Relaxed structures from a DFT study of Ba on Ga's site in ZnInGaO4 (R3m)

They can include metastable forms and reference structures, such as a clean host or a free molecule. Learned potentials proposed many of the starting structures, and made any amorphous part.

A periodic cell (BaGa8In9O36Zn9, charge +1), relaxed in HSE06 with forces of up to 0.11 eV/Å left:
63
Lattice="-4.966 -8.6013 0 4.966 -8.6013 0 -1.6553 -4.7785 8.5883" pbc="T T T"
Zn -1.639 -14.344 0.011
Zn -4.904 -8.626 0.024
Zn 1.684 -8.59 0.009
O 1.632 -12.397 0.08
O -0.025 -15.319 0.536
O 3.331 -9.506 0.535
O -1.586 -6.708 0.512
O 0.06 -3.859 0.511
O -1.605 -12.424 0.607
O -3.231 -9.595 0.578
O 0.037 -9.572 0.599
O 1.66 -6.679 0.555
O 1.658 -14.566 2.38
O 3.525 -11.336 2.381
O 0.064 -17.227 2.506
Ga 0.017 -15.365 2.535
O -1.642 -14.37 2.508
Ba 1.37 -12.246 2.476
O -3.407 -11.49 2.545
O -0.778 -11.01 2.531
Ga -3.25 -9.583 2.533
Ga 3.393 -9.516 2.534
Ga -0.035 -9.29 2.548
O 1.702 -8.579 2.507
O -1.678 -8.491 2.543
Ga -1.645 -6.653 2.547
Ga 1.658 -6.681 2.515
O 0.004 -5.726 2.511
Ga -0.017 -3.834 2.547
Ga -1.893 -12.513 2.562
O -1.631 -18.175 4.483
O -3.312 -15.282 4.455
O 0.035 -15.29 4.484
O -4.98 -12.437 4.519
O -1.587 -12.44 4.464
O -3.268 -9.574 4.475
O 0.055 -9.604 4.453
O -1.643 -6.659 4.518
O 1.66 -12.418 4.775
In 0.032 -17.212 5.517
In -1.634 -14.337 5.497
In -3.295 -11.481 5.521
In -1.628 -8.596 5.517
In 1.675 -8.606 5.492
In 1.678 -14.35 5.649
In 0.018 -5.736 5.561
In 0.017 -11.47 5.737
In 3.343 -11.466 5.65
O -1.66 -16.235 6.515
O -3.268 -13.385 6.585
O -4.926 -10.505 6.607
O -1.654 -10.503 6.576
O -3.288 -7.669 6.605
O 0.035 -7.671 6.582
O -0.048 -13.423 6.654
O 1.676 -10.432 6.655
O -1.589 -4.807 6.668
Zn -1.815 -16.137 8.394
Zn -3.283 -13.372 8.548
Zn -1.643 -10.509 8.549
Zn 0.018 -7.66 8.548
Zn -4.943 -10.694 8.565
Zn -3.13 -7.558 8.562

A periodic cell (BaGa8In9O36Zn9, charge +1), relaxed in DD-RSH-CAM:
63
Lattice="-4.966 -8.6013 0 4.966 -8.6013 0 -1.6553 -4.7785 8.5883" pbc="T T T"
Zn -1.642 -14.34 0.018
Zn -4.909 -8.624 0.026
Zn 1.675 -8.595 0.018
O 1.646 -12.408 0.052
O -0.029 -15.319 0.544
O 3.329 -9.504 0.543
O -1.582 -6.715 0.517
O 0.066 -3.859 0.517
O -1.594 -12.416 0.629
O -3.235 -9.591 0.594
O 0.033 -9.599 0.629
O 1.659 -6.682 0.569
O 1.657 -14.581 2.366
O 3.535 -11.329 2.37
O 0.057 -17.224 2.508
Ga 0.014 -15.365 2.535
O -1.648 -14.367 2.503
Ba 1.386 -12.256 2.485
O -3.403 -11.491 2.535
Ga -3.256 -9.578 2.537
Ga 3.391 -9.515 2.535
O 1.696 -8.577 2.502
O -1.673 -8.493 2.535
Ga 1.656 -6.68 2.52
O 0 -5.724 2.507
Ga -1.895 -12.515 2.565
O -0.781 -11.007 2.574
Ga -0.033 -9.288 2.564
Ga -1.646 -6.658 2.55
Ga -0.013 -3.831 2.551
O -1.636 -18.172 4.478
O -3.313 -15.28 4.452
O 0.031 -15.285 4.477
O -4.977 -12.436 4.514
O -1.598 -12.441 4.463
O -3.266 -9.573 4.47
O 0.053 -9.584 4.462
O -1.642 -6.659 4.514
O 1.655 -12.414 4.792
In 0.032 -17.211 5.495
In -1.636 -14.334 5.492
In -3.295 -11.481 5.521
In -1.627 -8.593 5.519
In 1.673 -8.603 5.491
In 1.677 -14.345 5.645
In 3.34 -11.466 5.645
In 0.018 -5.734 5.554
In 0.019 -11.469 5.738
O -1.656 -16.235 6.5
O -3.271 -13.388 6.583
O -4.928 -10.508 6.591
O -1.651 -10.503 6.57
O -3.287 -7.664 6.59
O 0.036 -7.66 6.583
O -0.054 -13.423 6.653
O 1.676 -10.428 6.653
O -1.585 -4.808 6.662
Zn -1.826 -16.137 8.376
Zn -3.279 -13.38 8.557
Zn -4.94 -10.726 8.555
Zn -1.639 -10.512 8.554
Zn 0.024 -7.658 8.557
Zn -3.104 -7.546 8.552
